Simulation summary

Nb₃Si₄Zr (Pm) by PET-MAD-S 1.6 (machine-learned potential) => softest optical mode frequency at q = 0 (negative if unstable) 149.5 cm^-1
LiPd (P6̄m2), (101̄0)-plane biaxial strain: +3% by DFT (PBEsol) => softest optical mode frequency at q = 0 (negative if unstable) 152.2 cm^-1
hexagonal Na3Sb (P63/mmc) by vdW-DF-cx => softest optical mode frequency at q = 0 (negative if unstable) 49.29 cm^-1
As₂GaIn₂P (Cm) by SevenNet-l3i5 (machine-learned potential) => softest optical mode frequency at q = 0 (negative if unstable) 67.64 cm^-1
S₆SnY₂Zn (P6̄m2) by PET-OMat-S (machine-learned potential) => softest optical mode frequency at q = 0 (negative if unstable) -100.3 cm^-1
antifluorite Mg2Sn (Fm-3m) by PBE+D3(BJ) => softest optical mode frequency at q = 0 (negative if unstable) 198.3 cm^-1
Sb2Te3 (R-3m), +1.5% biaxial strain in the (0001) plane by DFT-LDA => softest optical mode frequency at q = 0 (negative if unstable) 52.58 cm^-1
GaSe, sheet, +4% biaxial strain in its plane by MACE-MPA-0 (machine-learned potential) => softest optical mode frequency at q = 0 (negative if unstable) 51.66 cm^-1
rutile HfO₂ by DFT (PBEsol) => softest optical mode frequency at q = 0 (negative if unstable) 96.40 cm^-1, average high-frequency dielectric constant 4.724, n_∞ (orientational average) 2.173, double refraction (n_e − n_o) 0.134; vs experiment: HfO2 (phase not stated): electronic permittivity 4 (refractive index squared), refractive index 1.95 (infrared)
GeNiPtSi (P2₁) by PET-OMat-S (machine-learned potential) => softest optical mode frequency at q = 0 (negative if unstable) 56.38 cm^-1
ClCsO₃ (P2₁/m) by DFT (PBEsol) => softest optical mode frequency at q = 0 (negative if unstable) 28.75 cm^-1, average high-frequency dielectric constant 2.318, n_∞ (orientational average) 1.523; vs experiment: ClCsO3 (R3m): refractive index 1.587 (powder, at 589 nm, in the basal plane, grain immersion in white light)
AlCu₂InO₄ (P3̄m1) by MACE-MPA-0 (machine-learned potential) => softest optical mode frequency at q = 0 (negative if unstable) 48.40 cm^-1